Q: What does r2SCAN give for tetragonal indium(III) nitride (InN) (space group P4_2/mnm) (ε_biax = -0.5% in the (001) plane)?
A: The volume per atom is 16.3 A^3/atom.
Experimentally, unstrained InN (P63mc) has a volume of 15.39 Å³/atom (diffraction).

Q: What does r2SCAN+D3(BJ) give for triclinic tungsten trisulphide (WS3) (space group P-1)?
A: The volume per atom is 19.4 A^3/atom.

Q: What does HSE06 give for monoclinic Pt8SbP2 (space group C2/m)?
A: The volume per atom is 15.9 A^3/atom.

Q: What does MS1 give for orthorhombic magnesium indate (MgIn2O4) (space group Cmce)?
A: The volume per atom is 12.5 A^3/atom.

Task: estimate the PET-MAD-S 1.6 (machine-learned potential) result for Li2Au2SeS (space group C2/m) (+1% biaxial strain in the (010) plane).
Answer: volume per atom 23.8 A^3/atom

Q: What does PET-OMAD-S (machine-learned potential) give for tetragonal BeCd4Se5 (space group I-4)?
A: The volume per atom is 25.4 A^3/atom.

Q: What does r2SCAN give for rhombohedral FeNiF6 (space group R-3)?
A: The volume per atom is 11.6 A^3/atom.

Q: What does GFN1-xTB (tight binding) give for triclinic AlGa4NP4 (space group P1) (ε_biax = -0.8% in the (001) plane)?
A: The volume per atom is 19.9 A^3/atom.